Formula; Symmetry; Case; Method; Remark; net magnetic moment μ [μB per atom]; lab value
MnC2N2S2; C2/m; spin spiral, turn angle 120°; HSE06+D3(BJ); -; 0.0; -
SrOsF6; R-3m; -; DFT (LDA); -; 0.2; -
CrPt4Ni3; I4/mmm; -2.4% uniaxial strain parallel to [001]; HISS; -; 1.0; -
PuAl2; Cmmm; -; optB86b-vdW; -; 0.0; -
Ba2CaRuSe6; I4/m; +2.4% biaxial strain in (001), no Poisson relaxation; SOGGA; -; 0.1; -
PdFe2Te4; C2/m; -; rMS-RPBEl; -; 0.4; -
CrPd3As2; Ibam; -; DFT-r2SCAN; -; 0.4; -
VAg3; Pm-3m; -; r²SCAN+rVV10; -; 0.9; -
NiPt; Pmma; at 9 GPa; PBEsol+SOC; -; 0.4; Ni0.5Pt0.5 (alloy, Fm-3m) at ambient pressure: saturation moment per atom 0.22 μB (average moment per atom)
VSn3Se8; P-3m1; -2.25% biaxial strain in the (0001) plane; r²SCAN+D3(BJ); -; 0.1; -
YNi2O6; P-31m; -; DFT (LDA); -; 0.0; -
Pb2NiF6; P-3m1; on the lattice of Ba2NiF6; rSCAN; -; 0.2; -
La2Co2NiPt; Pmma; Pmma order with 0% unlike pairs; DFT-r2SCAN; -; 0.5; -
Cu2CoI4; Fmm2; (001)-plane biaxial strain: +0.75%; DFT (LDA); -; 0.0; -
WRu; Pm-3m; in the TiRu lattice; DFT-r2SCAN; -; 0.5; -
Cr3Sn; Pm-3n; on the lattice of Cr3Al; BEEF-vdW; -; 0.0; -
MnIn2Al6; P-62c; -; BEEF-vdW; -; 0.3; -
ScMnPt2; P4/mmm; -; DFT-r2SCAN; -; 1.0; -
LuFe2CoC; P4/mmm; on the lattice of ScFe2CoC; DFT-HSE06; doubtful: a control may not isolate what it is meant to, or may not be quite as described; 1.2; -
MnSe; P63/mmc; spins parallel; PBEsol+SOC; -; 1.9; -
Mn2IrCo2PdGa2; P-4m2; -; DFT-PBEsol; -; 1.1; -
BaVBr6; R-3; -; DFT-r2SCAN; -; 0.1; -
fluorite-type americium dioxide; -; (001)-plane biaxial strain: +2.25%; DFT-PBEsol; -; 1.7; -
WCo6Al5; Cmmm; ferromagnetic (001) sheets with alternating magnetization; v2-sregTM; -; 0.0; -